- PtPdSi₂ (No. 9), (010) biaxial strain, ε = +2%: GGA-PBE density of states within about 0.4 eV of the Fermi level 0.257 states/eV per atom, energy relative to the unstrained cell 8.467 meV/atom, mean in-plane stress, positive in tension 4.386 GPa
- CaMg2As2 (P-3m1), +1.6% biaxial strain in the (0001) plane, other dimensions held: PET-OMat-S+D3(BJ) (machine-learned potential) lowest optical phonon at the zone centre (negative if imaginary) 109.2 cm⁻¹
- AuIn (Pm-3m): PBE+D3 (remark: doubtful) mean Fermi velocity 10.09 10⁵ m/s
- GaNbC₂ (No. 186): r2SCAN meta-GGA mean electron mass 0.47 m_e
- FeMnSSe (No. 160): GGA-PBE net moment 1.25 μB/atom
- AlSb (No. 216), uniaxial strain ε = -1.6% along [110]: GGA-PBEsol (remark: without LO-TO splitting) top optical phonon 315 cm-1; vs observed: unstrained AlSb (F-43m): highest zone-centre phonon = 319 cm⁻¹ (infrared reststrahlen reflectivity)
- HfSnS4 (P3m1): PBE+D3(BJ) hole mass (harmonic mean over directions) 0.819 m_e
- IrVO₃ (No. 161): GGA-PBE (remark: not the ground state) net moment 0.00 μB/atom
- w-AlN: PET-OMat-S+D3(BJ) (machine-learned potential) shear modulus (Hill average) 123.6 GPa, Young's modulus (Hill average) 306.3 GPa, energy relative to the rocksalt structure -106.1 meV/atom, Poisson's ratio (Hill average) 0.239, Vickers hardness (empirical estimate) 18.66 GPa, longitudinal speed of sound in a polycrystal 10.50 km/s; vs observed: shear modulus = 126 GPa (ceramic, hot-pressed), Young's modulus = 345 GPa (bulk value), Poisson's ratio = 0.25 (hexagonal, ceramic), Vickers hardness = 1200 kgf/mm² (hexagonal), longitudinal speed of sound = 11 km/s
- CuZr (Cmcm), -1.5% biaxial strain in the (100) plane: EAM (force field) (remark: doubtful: it relaxed to a cell whose proportions differ from the given one's by over 8%) energy relative to the unstrained cell 3.941 meV/atom, mean in-plane stress, positive in tension -2.190 GPa
- ZrGe₃O₈ (No. 21), at the lattice parameters of ZrTi₃O₈: HSEsol calculated band gap 3.49 eV
- Cu2ZnSnSe4 (I-42m): HSE06 hybrid DFT calculated smallest direct gap 0.604 eV; vs observed: Cu2ZnSnSe4 (I-4): band gap = 1.0 eV (direct)
- TaOSe (No. 31): GGA-PBE density of states within about 0.2 eV of the Fermi level 0.527 states/eV per atom
- HAlO₂ (No. 205): PET-OMat-S+D3(BJ) (machine-learned potential) volume 6.8 Å³/atom; vs observed: HAlO2 (Pnma): volume = 7.38 Å³/atom (diffraction)
- zinc-blende AlP (F-43m): GGA-PBEsol volume 20.4 Å³/atom
- Ag₅InSn₂ (No. 25): GGA-PBE calculated band gap 0.00 eV
- Mg₂SnGeO₆ (No. 146), (112̄0) biaxial strain, ε = +2%: HSE06@PBE calculated smallest direct gap 3.578 eV
- TiSiO₄ (No. 65), uniaxial strain ε = -0.75% along [100]: rigid-ion Morse (force field) volume 9.3 Å³/atom
- Sn3GeO8 (Pmmm), -0.5% biaxial strain in the (001) plane: HSE06@PBE calculated band gap 2.65 eV
- CoNi₃O₄ (No. 65): r2SCAN+rVV10 (remark: doubtful: the run may have ended in a false, metastable or unconverged electronic or spin state) calculated band gap 0.00 eV
- PbTi2ZrS6 (P4/mmm): DFT-LDA (remark: doubtful) density of states within about 0.2 eV of the Fermi level 0.660 states/eV per atom
- ZnHgSSe (No. 25), (001) biaxial strain, ε = -1.5%: SCAN volume 23.7 Å³/atom
- Zr3CN2 (C2/m), on the lattice of Ti3CN2: GGA-PBEsol density of states within about 0.4 eV of the Fermi level 0.226 states/eV per atom
- HfSi₂O₆ (No. 5), (001) biaxial strain, ε = +1.6%: GGA-PBE volume 16.6 Å³/atom
- SnPtS3Se, sheet: GGA-PBE (remark: doubtful) ionization energy 6.23 eV
- AgCuAuSn (No. 216): DFT-LDA (remark: doubtful) density of states within about 0.2 eV of the Fermi level 0.221 states/eV per atom
- BiSbTe₃ (No. 160): PBE+D3(BJ) lowest optical phonon at the zone centre (negative if imaginary) 46.65 cm⁻¹
- NbWCr₂N₂ (No. 99): PET-OMat-S (machine-learned potential) energy relative to the P4/nmm order with 50% unlike pairs 0.873 meV/atom
- Ca₂HfZrO₆ (No. 123): HSE06@PBE calculated smallest direct gap 5.681 eV
- cubic diamond (C), (111) biaxial strain, ε = +1%: r2SCAN+D3(BJ) volume 5.7 Å³/atom; vs observed: unstrained C (Fd-3m): volume = 5.67 Å³/atom (293 K, diffraction)
- Gd₂S₂Se (No. 62): PBE+U lattice constant a 7.653 Å, lattice constant b 3.996 Å, lattice constant c 15.53 Å
- CdZn₂O₃ (No. 186): PET-OMat-S (machine-learned potential) elastic constant C44 28.55 GPa